First-principles data

With GGA-PBEsol, we obtain for orthorhombic indium gallium aluminum nitride (InGa₃Al₂N₆) [C222, no. 21] an aggregate compressional wave velocity V_P of 7.528 km s⁻¹, a polycrystalline shear wave velocity of 4.190 km s⁻¹ and a Debye temperature from elastic constants of 612.4 K. With SevenNet-l3i5 (machine-learned potential), we obtain for silver (Ag) an aggregate compressional wave velocity V_P of 3.508 km s⁻¹, a polycrystalline shear wave velocity of 1.476 km s⁻¹ and a Debye temperature from elastic constants of 189.4 K. As measured, Ag (Fm-3m) has a longitudinal speed of sound of 3.65 km/s (polycrystal, 295 K), a transverse speed of sound of 1.61 km/s (isotropic) and a Debye temperature of 215 K (representative value). With PET-OMat-S (machine-learned potential), we obtain for cubic calcium bismuth oxide (Ca₆Bi₂O) [Fm3̄m, no. 225] an aggregate compressional wave velocity V_P of 3.544 km s⁻¹, a polycrystalline shear wave velocity of 2.054 km s⁻¹ and a Debye temperature from elastic constants of 223.5 K. With r²SCAN, we obtain for orthorhombic ordered Ga₀.₈Al₀.₂Sb₀.₄As₀.₆ [Imm2, no. 44] an aggregate compressional wave velocity V_P of 4.801 km s⁻¹, a polycrystalline shear wave velocity of 2.809 km s⁻¹ and a Debye temperature from elastic constants of 316.3 K. Calculations on pyrite-type iridium oxide with PET-MAD-S 1.6 (machine-learned potential) yield an aggregate compressional wave velocity V_P of 6.258 km s⁻¹, a polycrystalline shear wave velocity of 3.642 km s⁻¹ and a Debye temperature from elastic constants of 564.4 K. With r²SCAN, we obtain for Y2TeS [R3m] an aggregate compressional wave velocity V_P of 5.081 km s⁻¹, a polycrystalline shear wave velocity of 2.956 km s⁻¹ and a Debye temperature from elastic constants of 333.9 K. Calculations on cubic ruthenium (Ru) [Fm3̄m, no. 225] with MACE-MPA-0 (machine-learned potential) yield an aggregate compressional wave velocity V_P of 7.131 km s⁻¹, a polycrystalline shear wave velocity of 4.238 km s⁻¹ and a Debye temperature from elastic constants of 579.1 K. In experiments on Ru (A3, P63/mmc), the Debye temperature is 580 K. In experiments on Ru (hcp, P63/mmc), the longitudinal speed of sound is 6534 m/s and the transverse speed of sound is 3740 m/s, or 3.74 km/s. With PET-MAD-S 1.6 (machine-learned potential), we obtain for cubic copper(I) chloride (CuCl) [F4̄3m, no. 216] (at the lattice parameters of CuBr) an aggregate compressional wave velocity V_P of 3.149 km s⁻¹, a polycrystalline shear wave velocity of 1.819 km s⁻¹ and a Debye temperature from elastic constants of 212.8 K. As measured, unstrained CuCl (sphalerite, F-43m) has a Debye temperature of 240 K (300 K). As measured, unstrained CuCl (zincblende, F-43m) has a longitudinal speed of sound of 3.512 km/s (Hill average from single-crystal stiffnesses, ultrasonic pulse) and a transverse speed of sound of 1.456 km/s (Hill average from single-crystal stiffnesses, ultrasonic pulse). With PET-OMAD-S (machine-learned potential), we obtain for cubic ZrW₂ intermetallic [Fd3̄m, no. 227] an aggregate compressional wave velocity V_P of 4.674 km s⁻¹, a polycrystalline shear wave velocity of 2.278 km s⁻¹ and a Debye temperature from elastic constants of 289.9 K. With r²SCAN, we obtain for tetragonal Pd₂NiIn intermetallic [P4/mmm, no. 123] an aggregate compressional wave velocity V_P of 4.713 km s⁻¹, a polycrystalline shear wave velocity of 2.318 km s⁻¹ and a Debye temperature from elastic constants of 314.2 K. Calculations on cubic WGa₁₂ intermetallic [Im3̄, no. 204] with SevenNet-l3i5 (machine-learned potential) yield an aggregate compressional wave velocity V_P of 3.076 km s⁻¹, a polycrystalline shear wave velocity of 1.187 km s⁻¹ and a Debye temperature from elastic constants of 153.3 K. Calculations on hexagonal titanium carbide (TiC) [P6₃/mmc, no. 194] with BLYP yield an aggregate compressional wave velocity V_P of 9.213 km s⁻¹, a polycrystalline shear wave velocity of 5.343 km s⁻¹ and a Debye temperature from elastic constants of 788.6 K. As measured, TiC (Fm-3m) has a longitudinal speed of sound of 10.03 km/s (298 K), a transverse speed of sound of 6.1 km/s (ceramic, 96% dense, pulse-echo ultrasonic) and a Debye temperature of 929 K (300 K). With PET-OMat-S (machine-learned potential), we obtain for cubic Ti₄Co₃IrBi₄ intermetallic [P4̄3m, no. 215] an aggregate compressional wave velocity V_P of 4.414 km s⁻¹, a polycrystalline shear wave velocity of 2.311 km s⁻¹ and a Debye temperature from elastic constants of 288.3 K. With PET-OMat-S (machine-learned potential), we obtain for cubic sodium lithium cobalt hydride (Na₂LiCoH₆) [Fm3̄m, no. 225] an aggregate compressional wave velocity V_P of 6.016 km s⁻¹, a polycrystalline shear wave velocity of 3.685 km s⁻¹ and a Debye temperature from elastic constants of 586.8 K. Calculations on cubic PdCu₄Sn intermetallic [F4̄3m, no. 216] with MACE-MPA-0 (machine-learned potential) yield an aggregate compressional wave velocity V_P of 4.006 km s⁻¹, a polycrystalline shear wave velocity of 1.885 km s⁻¹ and a Debye temperature from elastic constants of 261.5 K. With r²SCAN, we obtain for tetragonal CrRuIr₂ intermetallic [P4/mmm, no. 123] (at the lattice parameters of NbRuIr₂) (remark: doubtful) an aggregate compressional wave velocity V_P of 5.054 km s⁻¹, a polycrystalline shear wave velocity of 3.123 km s⁻¹ and a Debye temperature from elastic constants of 418.2 K. With GGA-PBEsol, we obtain for tetragonal NbCo₂Pt intermetallic [P4/mmm, no. 123] an aggregate compressional wave velocity V_P of 5.943 km s⁻¹, a polycrystalline shear wave velocity of 3.354 km s⁻¹ and a Debye temperature from elastic constants of 474.1 K. With GGA-PBEsol, we obtain for cubic strontium manganese tantalum oxide (Sr₂MnTaO₆) [Fm3̄m, no. 225] (remark: doubtful: the cell is unstable against strain in DFT) an aggregate compressional wave velocity V_P of 6.899 km s⁻¹, a polycrystalline shear wave velocity of 3.929 km s⁻¹ and a Debye temperature from elastic constants of 571.4 K. Calculations on cubic MnZn₃Pt₁₂ intermetallic [Im3̄m, no. 229] with MACE-MPA-0 (machine-learned potential) yield an aggregate compressional wave velocity V_P of 4.122 km s⁻¹, a polycrystalline shear wave velocity of 1.988 km s⁻¹ and a Debye temperature from elastic constants of 269.0 K. Calculations on tetragonal Fe₃TlCd₂ intermetallic [P4/mmm, no. 123] with GGA-PBEsol yield an aggregate compressional wave velocity V_P of 3.905 km s⁻¹, a polycrystalline shear wave velocity of 1.906 km s⁻¹ and a Debye temperature from elastic constants of 253.3 K. With r²SCAN, we obtain for Mn3SnN [Cmcm] (remark: doubtful: it relaxed to a cell whose proportions differ from the given one's by over 8%) an aggregate compressional wave velocity V_P of 3.944 km s⁻¹, a polycrystalline shear wave velocity of 2.518 km s⁻¹ and a Debye temperature from elastic constants of 338.9 K. Calculations on Zn2Pd6B [Fm-3m] (on the lattice of Mg2Pd6B) with PET-MAD-S 1.6 (machine-learned potential) yield an aggregate compressional wave velocity V_P of 4.390 km s⁻¹, a polycrystalline shear wave velocity of 2.228 km s⁻¹ and a Debye temperature from elastic constants of 304.1 K. With DFT-LDA, we obtain for cubic CsPbCl3 [Pm-3m] an aggregate compressional wave velocity V_P of 3.252 km s⁻¹, a polycrystalline shear wave velocity of 1.615 km s⁻¹ and a Debye temperature from elastic constants of 166.3 K. When it is measured, the longitudinal speed of sound is 2.594 km/s (cubic perovskite, single crystal, 323 K, isotropic Hill average from single-crystal elastic constants, ultrasonic pulse), the transverse speed of sound is 1.166 km/s (cubic perovskite, single crystal, 323 K, isotropic Hill average from single-crystal elastic constants, ultrasonic pulse) and the Debye temperature is 119 K (cubic perovskite, single crystal, 323 K, from elastic constants, isotropic Hill average from single-crystal elastic constants, ultrasonic pulse). With PET-OMat-S (machine-learned potential), we obtain for triclinic ordered In₀.₅Ga₀.₅BP₂ [P1, no. 1] an aggregate compressional wave velocity V_P of 6.582 km s⁻¹, a polycrystalline shear wave velocity of 3.753 km s⁻¹ and a Debye temperature from elastic constants of 483.2 K. Calculations on half-Heusler ZrPdPb with MACE-MPA-0 (machine-learned potential) yield an aggregate compressional wave velocity V_P of 3.961 km s⁻¹, a polycrystalline shear wave velocity of 1.996 km s⁻¹ and a Debye temperature from elastic constants of 235.3 K. With PET-OMat-S (machine-learned potential), we obtain for Zr8V3CrIr4 [Pm-3m] an aggregate compressional wave velocity V_P of 4.957 km s⁻¹, a polycrystalline shear wave velocity of 2.360 km s⁻¹ and a Debye temperature from elastic constants of 303.3 K. With GGA-PBEsol, we obtain for orthorhombic iron gold silicide (Fe₂Au₅Si) [Pbam, no. 55] (remark: not the ground state) an aggregate compressional wave velocity V_P of 3.516 km s⁻¹, a polycrystalline shear wave velocity of 1.160 km s⁻¹ and a Debye temperature from elastic constants of 157.7 K. Calculations on cubic CaMgAu₄ intermetallic [F4̄3m, no. 216] with SevenNet-0 (machine-learned potential) yield an aggregate compressional wave velocity V_P of 2.999 km s⁻¹, a polycrystalline shear wave velocity of 0.926 km s⁻¹ and a Debye temperature from elastic constants of 114.2 K. Calculations on cubic zinc titanium hydride (ZnTiH₆) [Fm3̄m, no. 225] with PET-MAD-S 1.6 (machine-learned potential) (remark: doubtful: the cell is unstable against strain in DFT) yield an aggregate compressional wave velocity V_P of 6.356 km s⁻¹, a polycrystalline shear wave velocity of 3.502 km s⁻¹ and a Debye temperature from elastic constants of 520.0 K. Calculations on tetragonal nickel zinc antimonide (Ni₉ZnSb₂) [I4/mmm, no. 139] (I4/mmm ordering, 67% unlike pairs) with GGA-PBEsol yield an aggregate compressional wave velocity V_P of 5.669 km s⁻¹, a polycrystalline shear wave velocity of 2.980 km s⁻¹ and a Debye temperature from elastic constants of 434.4 K. With GGA-PBEsol, we obtain for Ni3Mn3Ga2 [Pmmm] (remark: not the ground state) an aggregate compressional wave velocity V_P of 5.379 km s⁻¹, a polycrystalline shear wave velocity of 2.780 km s⁻¹ and a Debye temperature from elastic constants of 407.3 K. With r²SCAN, we obtain for Mn4Pd8MgZnBi2 [C2/m] an aggregate compressional wave velocity V_P of 3.897 km s⁻¹, a polycrystalline shear wave velocity of 1.687 km s⁻¹ and a Debye temperature from elastic constants of 223.1 K.